Calculated properties

## rutile-type zirconia(001), film thickness 8.2 Å
HSE06@PBE results
calculated Eg (direct): 5.015 eV
measured: bulk ZrO2 (monoclinic, P21/c): smallest direct gap 5.3 eV (electron energy loss spectroscopy)

## CsCl-type LiHg (space group Pm3̄m, cubic)
r²SCAN results
calculated bandgap: 0.0 eV

## ordered Sn₀.₂₅Ge₀.₅Si₀.₂₅O₂ (space group P2, monoclinic), neutral missing O atom (v_{O}) (site 3 of 4), 24-atom host supercell
PBEsol results
average outward displacement of the defect's nearest neighbors: -0.105 Å
largest displacement of a host atom: 0.456 Å

## MoPt(001) (space group Pmma, orthorhombic), film thickness 19.7 Å
PBE+rVV10L results
E_vac − EF: 5.2 eV

## GeSe2 (space group Fdd2), Sb substituting for Ge (site 1 of 2), 1 in 12
PBEsol results
lattice constant a: 12.37 Å
cell length b: 23.78 Å
cell length c: 7.099 Å
average of the 4 shortest interatomic distances from the doping site: 2.709 Å
ΔV_atom/V_atom: 0.570 %

## Si₂CGe (space group Cm, monoclinic), B-for-C substitution (B_{C}) (site 1 of 3), with 16.7% boron
r²SCAN results
density of states N(E) averaged over approximately EF ± 0.4 eV: 0.100 states/eV per atom

## Zr₃TaTe₈ (space group P2/m, monoclinic)
PBE+D3(BJ) results
average volume per atom: 27 Å3/atom

## barium diselenide(010) (space group C2/c, monoclinic), film thickness 12.0 Å
r2SCAN+D3(BJ) results
E_vac − E_VBM: 4.1 eV

## rock-salt gallium nitride
PBEsol results
average volume per atom: 9 Å3/atom
measured: GaN (P63mc): volume 11.52 Å³/atom (diffraction)

## B1 rubidium fluoride(001), film thickness 8.6 Å
HSE06@PBE results
calculated Eg (direct): 6.763 eV
measured: bulk RbF (Fm-3m): optical gap 9.5 eV (lowest absorption peak)

## Al₂ClF₅ (space group I4/mmm, tetragonal)
PBEsol results
remark: doubtful: the cell and its end members may not have kept one structure
alloy formation enthalpy from the Pm3̄m parent compounds AlF₃ and AlCl₃: 81.30 meV/atom

## B20 CoSi (space group P213), (001) surface, 4.4 Å film
rVV10 results
calculated bandgap: 0.0 eV

## HfZrGe2O8 (space group I-4)
SevenNet-0 (machine-learned potential) results
single-crystal elastic constant C44: 66.28 GPa
frequency of the highest optical mode at Γ in the computed cell: 724.9 cm^-1
Voigt-Reuss-Hill Poisson ratio ν_VRH: 0.331
polycrystalline longitudinal elastic wave velocity vl: 6.689 km s⁻¹
transverse sound velocity vt of the polycrystalline aggregate: 3.365 km s⁻¹
ΘD (elastic): 510.1 K

## Hf₂ZrSe₆ (space group C2/m, monoclinic), two-dimensional crystal, 2L
PBE+D3(BJ) results
average nearest-neighbor distance ⟨dNN⟩: 2.670 Å
distance between the outermost atomic planes: 9.277 Å
average spacing between neighboring layers: 6.089 Å

## BiScSeTe2, sheet
PBEsol results
lattice constant a: 4.091 Å
cell length b: 7.200 Å
distance between the outermost atomic planes: 7.058 Å

## Sr₂SnZrO₆ (space group I4/m, tetragonal)
MACE-MPA-0 (machine-learned potential) results
average volume per atom: 14 Å3/atom

## magnesium silicon nitride (space group R3m, rhombohedral)
PBE results
calculated widest band gap in the vicinity of the Fermi level: 1.562 eV
calculated energy gap between occupied and unoccupied states: 1.562 eV
measured: MgSiN2 (Pna21): band gap 5.6 eV (X-ray emission and absorption)

## InTe (space group P63/mmc), sheet, 3 layers
PBE+D3(BJ) results
calculated bandgap: 0.7 eV
measured: InTe (P63/mmc): band gap 2.1 eV (film, 1 layer, scanning tunnelling spectroscopy)

## MnFeB8 (space group P2/m), (110) surface, 7.5 Å film
r²SCAN results
remark: doubtful
E_vac − EF: 4.9 eV

## GaAl3O6 (space group R3), neutral O vacancy (site 1 of 2), 40-atom cell, from the pure elements
PBE results
E_form: 6.4 eV

## zinc-blende aluminum nitride(110), film thickness 6.2 Å
PBE results
calculated Eg (direct): 2.657 eV
measured: AlN (F-43m): smallest direct gap 5.93 eV (film, spectroscopic ellipsometry)

## strontium selenide (space group Fm3̄m, cubic), neutral missing Sr atom (v_{Sr}), 32-atom host supercell
r²SCAN results
remark: doubtful: the moment doesn't fit the electron count, so bands are partly filled on this k-mesh
calculated widest band gap in the vicinity of the Fermi level: 2.749 eV
calculated energy gap between occupied and unoccupied states: 0.000 eV
measured: undoped SrSe (NaCl type, Fm-3m): band gap 3.81 eV (single crystal, 2 K, indirect, X conduction band to Γ valence band)

## NbWMo₂(010) (space group Cmm2, orthorhombic), film thickness 6.8 Å
r²SCAN results
γ_surf: 3.1 J m⁻²

## InScS₃(101̄0) (space group P6₃/mmc, hexagonal), film thickness 14.4 Å
rev-vdW-DF2 results
remark: doubtful: it includes the strain energy of another functional's geometry
γ_surf: 0.6 J m⁻²